Simulation summary

Ga1 In1 S3 (No. 161), -1.5% biaxial strain in the (0001) plane by DFT-r2SCAN → theoretical Eg^dir 1.045 eV [measured: unstrained Ga1 In1 S3 (P61): band gap = 2.73 eV (imaging spectroscopic ellipsometry)]
Mn3Ga (Pm-3n) by SevenNet-l3i5 (machine-learned potential) (remark: not the ground state) → mean atomic volume 12 Å³ per atom
ZrGa2-type TiAl2, -3.6% biaxial strain in the (001) plane by DFT-PBE → distance from Ti to its farthest first-shell neighbor 2.873 Å, lattice strain perpendicular to the (001) planes 2.632 %
Mg3 S5 Se1 Zn3 (No. 156), -2.25% uniaxial strain along [11-20] by DFT (LDA) → directional harmonic mean hole mass ⟨1/mh*⟩⁻¹ 0.410 m_e
ordered WS1.75Se0.25 (No. 6), -1% uniaxial strain along [010] by rev-vdW-DF2 → directional harmonic mean hole mass ⟨1/mh*⟩⁻¹ 0.662 m_e
As2 Ba1 Zn2 (No. 62), -3% uniaxial strain along [100] by DFT (LDA) → length of lattice vector a 9.442 Å, b lattice parameter 4.221 Å, c-axis lattice parameter 10.74 Å, mass per unit volume 6.487 g/cc, mean nearest-neighbor separation 2.603 Å, min. As–1NN distance 2.436 Å [measured: As2 Ba1 Zn2 (Pnma): a = 10.01, b = 4.246, c = 10.91 Å (diffraction, on the paper's own axes)]
Co2NiGe6 (P-3m1) by DFT (LDA) → mean atomic volume 14 Å³ per atom
Pb3 S2 Se1 (No. 164), -0.75% uniaxial strain along [0001] by DFT-PBE → mean atomic volume 28 Å³ per atom
HfTi2SiO8 (Pmmm), at 5 GPa by DFT-r2SCAN → mean atomic volume 10 Å³ per atom
Au1 Sb1 Sn8 (No. 21) by BLYP (remark: doubtful: it relaxed to a cell whose proportions differ from the given one's by over 8%) → theoretical energy band gap 0.0 eV
Ge1 Mg1 N2 (No. 166) by DFT-PBE → theoretical energy band gap 0.3 eV [measured: Ge1 Mg1 N2 (Pna21): band gap = 4.28 eV (film, optical transmittance)]
Ba1 Tl2 (No. 194), +1.5% biaxial strain in the (0001) plane by DFT-PBEsol (remark: doubtful) → electronic DOS in a window of about ±0.2 eV centered on the Fermi energy 0.187 states/eV per atom
ordered Mg0.5Cd0.5Te (No. 123), -1.5% uniaxial strain along [001], other dimensions held by DFT (LDA) → mean nearest-neighbor separation 2.910 Å, min. Mg–1NN distance 2.910 Å, distance from Mg to its farthest first-shell neighbor 2.951 Å
NbO2 (Pbca) by DFT-PBE → distance from O to its farthest first-shell neighbor 2.209 Å
Hf1 Ni2 Si3 Ti2 (No. 6), +2% biaxial strain in the (001) plane by PET-OMat-S (machine-learned potential) → mean atomic volume 15 Å³ per atom
Co2 O4 Pd1 Pt1 (No. 12), -2% biaxial strain in the (010) plane by DFT (LDA) → electronic DOS in a window of about ±0.2 eV centered on the Fermi energy 0.140 states/eV per atom, average in-plane stress (tensile positive) -12.29 GPa
baddeleyite-type TiO2 (No. 14) by SevenNet-0 (machine-learned potential) → wavenumber of the lowest-lying optical phonon at the Brillouin zone centre (negative if imaginary) 126.4 cm^-1
GdVO3 (P21/c) by PBE+U → largest on-site spin moment 6.840 Bohr magnetons
Ni1 P2 Ta1 (No. 62) by DFT-PBE → ΔHf -0.7 eV/atom
Se1 Ti1 (No. 221) by DFT-r2SCAN → ΔHf -1.0 eV/atom [measured: Se1 Ti1 (phase not stated): formation enthalpy = -222 kJ/mol (298.15 K, provisional value, uncertainty 42 kJ/mol, phase homogeneity range uncertain, calorimetry)]
CuAu-ordered GaP0.5As0.5 by DFT-PBE → length of lattice vector a 3.976 Å, c-axis lattice parameter 5.627 Å, mass per unit volume 4.580 g/cc, mean nearest-neighbor separation 2.421 Å, min. Ga–1NN distance 2.406 Å, distance from Ga to its farthest first-shell neighbor 2.466 Å
Ba1 O6 Sr1 Zr2 (No. 123), at 6 GPa by HSE06@PBE → theoretical Eg^dir 5.248 eV
Co1 Pb4 Y2 Zn4 (No. 25), +2% biaxial strain in the (010) plane, other dimensions held by DFT-PBE → theoretical energy band gap 0.0 eV
half-Heusler ScNiSb (No. 216) by DFT-PBE → theoretical Eg^dir 1.310 eV
ordered GaTe0.25Se0.75 (No. 156), -1.2% uniaxial strain along [11-20] by SevenNet-l3i5+D3(BJ) (machine-learned potential) → mean atomic volume 26 Å³ per atom
ordered Zr0.25Ti0.75O2 (No. 115), +1.2% biaxial strain in the (001) plane by rigid-ion Morse (force field) → energy relative to the unstrained structure 3.702 meV/atom, average in-plane stress (tensile positive) 4.005 GPa
S6 Sn2 V1 (No. 164), -2% uniaxial strain along [11-20] by PBE+D3(BJ) → magnetization M 0.1 μB/atom
B3 Co1 Mn1 (No. 63) by DFT-PBE → magnetization M 0.4 μB/atom
Ba1 O6 Pb1 Sr1 Zr1 (No. 216) by PBE0@PBE → theoretical Eg^dir 4.942 eV
O6 Si2 Sn1 (No. 5), at 3 GPa by DFT-r2SCAN → mean atomic volume 13 Å³ per atom
Ni1 Si1 (No. 59), -1.2% uniaxial strain along [010] by DFT (LDA) (remark: without LO-TO splitting) → highest phonon wavenumber at q = 0 (without LO–TO splitting) 432 cm^-1 [measured: Ni1 Si1 (Pnma): highest zone-centre phonon = 398 cm⁻¹ (film, Raman scattering at room temperature)]
I1 Sb1 Zn2 (No. 187), at 0.5 GPa by DFT-r2SCAN → theoretical energy band gap 0.0 eV